DFT results

NbVB [I4/mmm]
functional: r2SCAN+D3(BJ)
cell volume per atom: 11.9 Å³/atom

AgHg2GaSe2S2 [Fmm2]
functional: DFT-HSE06
cell volume per atom: 25.5 Å³/atom

sodium magnesium indium selenide NaMg2InSe4 [Ama2, No. 40]
functional: PET-OMAD-S (machine-learned potential)
cell volume per atom: 28.1 Å³/atom

indium telluride In3Te [R-3m, No. 166]
functional: DFT-PBEsol
cell volume per atom: 28.4 Å³/atom

Sc-Hf-Ir compound ScHfIr2 [Cmmm, No. 65]
functional: PET-OMat-S (machine-learned potential)
cell volume per atom: 17.3 Å³/atom

1T-TiSSe [P3m1]
functional: r2SCAN+D3(BJ)
cell volume per atom: 20.4 Å³/atom

Mg6Pd8SbAs [P2/m, No. 10]
functional: DFT-r2SCAN
cell volume per atom: 16.0 Å³/atom

La2PoTe [P4/mmm, No. 123]
functional: rev-vdW-DF2
cell volume per atom: 35.4 Å³/atom

Cd2STe [Pmc2_1, No. 26]
functional: Stillinger-Weber (force field)
cell volume per atom: 29.1 Å³/atom

V-Ni-Al compound VNi2Al [P4/mmm, No. 123]
functional: PET-OMat-S (machine-learned potential)
cell volume per atom: 12.0 Å³/atom

Pt-Ni compound Pt7Ni4 [P-1, No. 2]
functional: DFT-r2SCAN
remark: doubtful
cell volume per atom: 13.9 Å³/atom

ZrTi2Pd4Sb4 [I-42m]
functional: DFT-PBEsol
cell volume per atom: 21.3 Å³/atom

CuSbS3 [C2/m, No. 12]
functional: MACE-MPA-0 (machine-learned potential)
cell volume per atom: 27.6 Å³/atom

NiSi2 [Fm-3m]
functional: DFT (LDA)
cell volume per atom: 12.8 Å³/atom
measured: volume 13.17 Å³/atom (diffraction)

Ga2AlAsTe2S [Cm]
functional: DFT-PBEsol
cell volume per atom: 26.5 Å³/atom

ZrS3 [P21/m]
functional: r2SCAN+D3(BJ)
cell volume per atom: 20.8 Å³/atom

Co6PdNi [P3m1]
functional: DFT-r2SCAN
cell volume per atom: 11.3 Å³/atom

rubidium antimonide RbSb2 [C2/m, No. 12]
functional: DFT-PBEsol
cell volume per atom: 39.6 Å³/atom

Ga3BP4 [Pmm2]
functional: DFT-PBEsol
cell volume per atom: 17.7 Å³/atom

HfScAl3 [C2]
functional: DFT-r2SCAN
cell volume per atom: 18.5 Å³/atom

FeNi3P2 [C2/c]
functional: SevenNet-0 (machine-learned potential)
cell volume per atom: 11.4 Å³/atom

Mo-Pt-Pd compound MoPt3Pd3 [P6_3/m, No. 176]
functional: DFT-PBEsol
cell volume per atom: 14.8 Å³/atom

TiZr3Pd2 [P4mm]
functional: PET-OMAD-S (machine-learned potential)
cell volume per atom: 18.5 Å³/atom

hafnium dioxide [Pbcn, No. 60]
functional: DFT-PBEsol
cell volume per atom: 12.1 Å³/atom
measured: HfO2 (P21/c): volume 11.53 Å³/atom (diffraction)

Mg-Y-Pt compound MgYPt2 [P4/mmm, No. 123]
functional: DFT-r2SCAN
remark: doubtful: it relaxed to a cell whose proportions differ from the given one's by over 8%
cell volume per atom: 18.4 Å³/atom

Mg6STe3Se2 [C2/m, No. 12]
functional: DFT-HSE06
cell volume per atom: 22.7 Å³/atom

SrTl2O2 [R-3m]
functional: rVV10
cell volume per atom: 21.4 Å³/atom

Ir3PtAl4 [Pmmm]
functional: DFT-PBEsol
cell volume per atom: 13.6 Å³/atom

Na6MgSn2 [C2/m]
functional: DFT-PBEsol
cell volume per atom: 29.2 Å³/atom

rubidium sodium gold antimonide RbNa2Au3Sb2 [R-3m, No. 166]
functional: SOGGA11
cell volume per atom: 28.6 Å³/atom

Te2AsPS [C2/m, No. 12]
functional: HSE06+D3(BJ)
cell volume per atom: 22.6 Å³/atom

PbSnMgSe3 [C2]
functional: PET-OMat-S (machine-learned potential)
cell volume per atom: 26.5 Å³/atom